At the DFT (r2SCAN) level, Sc3Co2Ga (space group P4/mmm) shows a volume of 16.8 Å3/atom.
At the DFT (LDA) level, NiAs-type CuSn shows a volume of 17.8 Å3/atom. As measured, CuSn (P63/mmc) has a volume of 19.33 Å³/atom (diffraction).